formula & symmetry & system & method & remark & result & observed \\
\hline
NiBiSe & - & (001)-oriented film, about 9 Å thick, with In for the outermost Bi & LDA & - & calculated electronic band gap 0.0 eV & - \\
(001) Ba3Si2As4 surface & C2/c & 9.7 Å film & HISS+SOC & - & calculated electronic band gap 1.5 eV & - \\
KBa2BiO & P4/mmm & - & M08-SO & - & calculated widest band gap in the vicinity of the Fermi level 2.402 eV; calculated E_LUMO − E_HOMO 2.402 eV & - \\
(001) V2Mo5 surface & C2/m & 13.6 Å film & HSE06 & - & work function Φ 3.7 eV & - \\
Y2Rh3Si & P63/mmc & - & HSE06 & - & calculated electronic band gap 0.0 eV & - \\
Ni4AgIn & F-43m & Au substitutional on Ni, 1 in 16 & PBEsol & not the ground state; doubtful & lattice constant a 6.822 Å; mean distance between the dopant and its 6 nearest neighbours 2.504 Å; relative variation of the volume per atom 2.941 % & - \\
(110) PdNiIn2 surface & Fm-3m & 4.5 Å film & r²SCAN & - & electronic density of states near the Fermi level (within about 0.2 eV) 0.734 states/eV per atom & - \\
Sn2Si5C4Ge3 & P1 & neutral Si vacancy (site 2 of 5), 28-atom cell, from the pure elements & HSE06 & doubtful: it includes the strain energy of another functional's geometry & E_form 0.4 eV & - \\
Ga5AlSn & P4/mmm & neutral Ga antisite on the Sn site, 28-atom cell & r²SCAN & - & electronic density of states near the Fermi level (within about 0.4 eV) 0.374 states/eV per atom & - \\
HfZrB4 & P6/mmm & Na substitutional on Zr, 1 in 4 & HSE06 & - & energy of substitution 5.0 eV & - \\
Mg2AsSb3 & Cmc21 & - & LDA & - & volume per atom 32 Å^3/atom & - \\
YSnSbO6 & P-31m & - & WC & - & calculated electronic band gap 2.0 eV & - \\
(010) SrCuBiSe3 surface & P21/m & 6.1 Å film & HSE06 & - & calculated direct gap Eg,dir 1.535 eV & - \\
Cs2PbSn2Te4 & C2/m & - & PBEsol & doubtful & electron band mass 0.25 m0 & - \\
HfWMo2Si8 & Cmmm & neutral C at an interstitial site, 24-atom cell & BLYP & - & electronic density of states near the Fermi level (within about 0.4 eV) 0.283 states/eV per atom & - \\
(110) TlInF3 surface & C2/m & 8.4 Å film & HSE06 & doubtful: it includes the strain energy of another functional's geometry & surface energy 0.1 J/m² & - \\
Zr2TiSn2Se10 & P3m1 & neutral Zr-on-Sn antisite (site 1 of 2), 45-atom cell, from the pure elements & vdW-DF-cx & doubtful: it includes the strain energy of another functional's geometry & E_form -2.5 eV & - \\
(001) RuSeTe surface & P21/c & 12.3 Å film & MGGAC & - & calculated electronic band gap 1.1 eV & - \\
CoSn4 & I41/acd & (001) surface, 17.3 Å film & r2SCAN+rVV10 & - & work function Φ 4.5 eV & - \\
ZrTaO4 & P-1 & Ti substitutional on Zr, 1 in 6 & PBEsol+DMFT & - & largest long-lived d-shell local moment in the paramagnetic state 0.636 Bohr magnetons; highest instantaneous on-site magnetic moment of the d electrons 1.315 Bohr magnetons & - \\
tantalum tetratelluride (TaTe4) & P4/mcc & - & PBEsol & - & volume per atom 29 Å^3/atom & TaTe4 (P4cc): volume 28.89 Å³/atom (diffraction) \\
(010) In4PAs3 surface & Cm & 8.5 Å film & SevenNet-0 (machine-learned potential) & - & surface energy 0.4 J/m² & - \\
BaCu3O4 & Cmmm & Gd substitutional on Ba, 1 in 4 & PBEsol & doubtful & total magnetization of the cell 5.008 Bohr magnetons & - \\
La2Pd6Al & R-3m & - & r2SCAN-L & doubtful: it includes the strain energy of another functional's geometry & formation enthalpy -0.9 eV/atom & - \\
Na2ScAgCl6 & R3 & neutral Cl vacancy (site 1 of 2), 30-atom cell & PBEsol & - & average outward displacement of the defect's nearest neighbors 0.393 Å; maximum host-atom displacement Δr_max 0.911 Å & - \\
HfZrZn2 & P4/mmm & - & r²SCAN & - & lattice constant a 3.298 Å; length of lattice vector c 6.611 Å & - \\
Cd2ZnSeTe2 & P3m1 & I substitutional on Te (site 3 of 4), 1 in 16 & PBEsol & - & energy of substitution 0.4 eV & - \\
Cu2C2N2TeS & Pm & - & PBEsol & - & electron band mass 0.57 m0 & - \\
BaIr2Sn2 & Cmme & Ni substitutional on Ir (4-fold site), 1 in 12 & r²SCAN & - & energy of substitution 0.5 eV & - \\
(010) Ta2VO6 surface & C2/m & 7.4 Å film & PBEsol & doubtful: two programs disagree under PBEsol & total magnetic moment per atom 0.3 μB/atom & - \\
titanite-type CaGe2O5 & C2/c & K substitutional on Ca, 1 in 4 & vdW-DF2 & - & total magnetization of the cell 1 Bohr magnetons; largest on-site spin moment 0.565 Bohr magnetons & - \\
CaZrIr2 & P4/mmm & neutral Ca antisite on the Zr site, 32-atom cell, from the pure elements & PBEsol & - & E_form 2.2 eV & - \\